First-principles data

| crystal | symmetry | case | theory | remark | result | observed |
|---|---|---|---|---|---|---|
| Sn₃Se₄S₂ | No. 2 | - | HSE06 | - | calculated E_g 1.25 eV | - |
| wurtzite ZnO | P63mc | - | LDA | - | average volume per atom 11.5 A^3/atom | volume = 11.90 Å³/atom (298 K, diffraction) |
| NaSbTe2 | P3m1 | (11-20) surface, 10.4 Å film | PBEsol | doubtful: the cells may differ in a second way, such as a distortion that only some of them made, so their differences needn't come from the stated change | electron affinity 4.33 eV | - |
| LaPtIn | P-62m | (10-10) surface, 19.8 Å film | PBEsol | - | surface energy 1.24 J/m2 | - |
| Co | No. 225 | - | PBEsol | - | density of states within about 0.2 eV of the Fermi energy 1.138 states/eV per atom; mean Fermi velocity ⟨v_F⟩ 3.768 10⁵ m/s; spin polarization P close to the Fermi level -74.09 %; maximum site-projected spin moment 1.630 Bohr magnetons | Co (cubic close-packed (fcc), nanocrystalline, Fm-3m): ordered moment = 1.8 μB (film, 21.6 nm, for Co, 300 K, SQUID magnetometry) |
| hcp Cd | - | (101̄0) slab, 12.7 Å film | PBE+D3 | - | density of states within about 0.4 eV of the Fermi energy 0.321 states/eV per atom | - |
| Sc4PdPtCd2Zn4 | Cm | - | PBEsol | - | mean nearest-neighbour (NN) distance of platinum for a coordination number of 12 2.873 Å; mean nearest-neighbour (NN) distance of palladium for a coordination number of 12 2.865 Å | - |
| Hg₃Li | No. 194 | - | PBE | - | E_form -0.20 eV atom⁻¹ | formation enthalpy = -113 kJ/mol |
| CdMg₂ZnO₄ | No. 38 | - | MACE-MPA-0 (machine-learned potential) | - | bulk modulus B 94 GPa | - |
| ordered PtSe₀.₂₅S₁.₇₅ | No. 156 | atomically thin sheet, 1 layer | PBE | doubtful | electron affinity 4.63 eV | - |
| GeSi15 | Cm | neutral Si vacancy (site 8 of 15), 48-atom cell, Si-rich | MACE-MPA-0 (machine-learned potential) | - | E_form 2.34 eV | - |
| BaTiNi₂Sb₂ | No. 160 | - | PBEsol | - | E_form -0.61 eV atom⁻¹ | - |
| LaOF | F-43m | (110) surface, 10.2 Å film | PBE | - | surface energy 0.67 J/m2 | - |
| Ta₂N | No. 164 | (101̄0) slab, 10.8 Å film | PBE | - | ⟨d_NN⟩ 2.135 Å; z_max − z_min of the slab's atomic positions 9.348 Å; shortest interatomic distance 2.061 Å | - |
| ordered TaW₁.₅Mo₀.₅ | No. 35 | - | PET-OMat-S (machine-learned potential) | without LO-TO splitting | highest phonon wavenumber at q = 0 (without LO–TO splitting) 221 cm^-1 | - |
| Al2Ga6PAs7 | Cm | - | PBE | - | mass per unit volume 4.575 g/cm³; ⟨d_NN⟩ 2.459 Å; unit-cell edge length a 13.40 Å; length of lattice vector b 4.042 Å; lattice parameter c 13.99 Å; angle β between the conventional lattice vectors a and c 100.0 ° | - |